DFT results

Calculations on trigonal MgRbSbBr6 (P312) with DFT (PBEsol) yield a volume per atom of 36.4 Å³ per atom. With r2SCAN meta-GGA, we obtain for tetragonal GaAgMg2Ba (I4mm) a volume per atom of 26.3 Å³ per atom. Calculations on Zn4TeS3 (P-43m) with optB88-vdW yield a volume per atom of 22.5 Å³ per atom. With PET-OMat-S (machine-learned potential), we obtain for orthorhombic In6Au3Ba3SiGe2 (Fmm2) a volume per atom of 26.5 Å³ per atom. With r2SCAN meta-GGA, we obtain for monoclinic In2Al3As2Sb3 (Cm) a volume per atom of 28.9 Å³ per atom. Calculations on monoclinic Rh4Co3FeAs8 (Cm) with DFT (PBEsol) yield a volume per atom of 14.1 Å³ per atom. With r2SCAN+SOC, we obtain for monoclinic ZnAl3Au2Sc3 (Cm) a volume per atom of 18.0 Å³ per atom. Calculations on monoclinic ordered PbS0.25Se0.75 (C2/m) with GFN1-xTB (tight binding) yield a volume per atom of 25.2 Å³ per atom. Calculations on rhombohedral gallium phosphide (R-3m) with DFT (PBEsol) yield a volume per atom of 20.2 Å³ per atom. Experiment gives GaP (F-43m) a volume of 20.24 Å³/atom (diffraction). With SG4, we obtain for tetragonal TaTi (P4/nmm) a volume per atom of 17.2 Å³ per atom. With EAM (force field), we obtain for Ni7PdCu2Ag2 (P1) a volume per atom of 12.7 Å³ per atom. With PET-MAD-S 1.6 (machine-learned potential), we obtain for tetragonal ScBaAs (P4/nmm) a volume per atom of 32.9 Å³ per atom.